formula	symmetry	case	functional	atomic volume [Å³ per atom]	expt.
HfZr2VN4	Cm	-0.75% axial strain in the [100] direction	GGA-PBEsol	11	-
HfWMn4	F-43m	-	r2SCAN meta-GGA	13	-
TiCo2Al2	R3m	-3% axial strain in the [0001] direction	PET-OMat-S (machine-learned potential)	13	-
TlSr2BiO5	Immm	-	HSE06 hybrid DFT	17	-
C10H10Cl4N2Pt	C2/m	under 2 GPa pressure	HSE06+D3(BJ)	11	C10H10Cl4N2Pt (C2/m) at ambient pressure: volume 11.74 Å³/atom (173 K, diffraction)
FePt2Cd	P4/mmm	-	GGA-PBEsol	15	-
InGaAlP3	I4mm	-	PET-MAD-S 1.6 (machine-learned potential)	19	-
Hf2Nb2B3	C2/m	+2% biaxial strain in the (001) plane	r2SCAN meta-GGA	15	-
NaFe2Sb2	I4/mmm	-	PET-OMat-S (machine-learned potential)	21	-
NaAlSiO4	I-4	-	HSEsol	13	NaAlSiO4 (P32): volume 13.44 Å³/atom (300 K, diffraction)
Hg2SiTe4	I-42m	-	r2SCAN meta-GGA	35	-
ZnAlSbS	R3m	-	GGA-PBEsol	24	-
Ti4NO	I41md	-	GGA-PBEsol	12	-
NbVO5	P4/nmm	-	r2SCAN meta-GGA	13	-
Ta7Ni	I4/mmm	under 3 GPa pressure	PET-MAD-S 1.6 (machine-learned potential)	17	-
Ca2AsN3	Cmc21	-	GGA-PBEsol	15	-